Task: estimate the LDA result for Sc3Ag2Ir (P-3m1).
Answer: energy of formation -0.57 eV/atom

Q: What does HSE06 give for AlMg2Ba2 (C2/m, monoclinic)?
A: The density of states within about 0.4 eV of the Fermi level is 0.619 states/eV per atom.

Task: estimate the WC result for Mo2WTaP4 (Amm2, orthorhombic) (remark: doubtful: it includes the strain energy of another functional's geometry).
Answer: energy of formation -0.74 eV/atom

Q: What does HSE06 give for Pb5S4Se (I4/mmm, tetragonal)?
A: The volume is 27.2 Å³/atom.

Task: estimate the PBEsol result for AuKCl2 (C2/m, monoclinic).
Answer: volume 37.6 Å³/atom

Task: estimate the PBEsol result for MoCu2Al (P63/mmc).
Answer: lowest optical phonon at the zone centre (negative if imaginary) 112.3 cm⁻¹

Task: estimate the GAM result for YN2 (C2/c, monoclinic).
Answer: volume 13.1 Å³/atom

Task: estimate the PBEsol result for Ga2Al3NPAs3 (Cm, monoclinic).
Answer: hole mass (harmonic mean over directions) 0.398 m_e, highest zone-centre vibration of the computed cell 643.6 cm⁻¹ and energy of mixing from Ga5NPAs3 and Al5NPAs3 in the Cm structure 45.41 meV/atom

Q: What does r2SCAN give for Heusler InCu2Sc?
A: The volume is 16.1 Å³/atom.
In experiments on InCu2Sc (Fm-3m), the volume is 16.09 Å³/atom (diffraction).

Task: estimate the r2SCAN result for ZnCd2MgS4 (Pmm2, orthorhombic) (remark: without LO-TO splitting).
Answer: top optical phonon 348 cm-1

Task: estimate the PBEsol result for MoNbSi4C6 (Pmm2, orthorhombic).
Answer: volume 11.3 Å³/atom

Task: estimate the PBEsol result for La3Au3SbAs2H3 (R3) (remark: without LO-TO splitting).
Answer: top optical phonon 1259 cm-1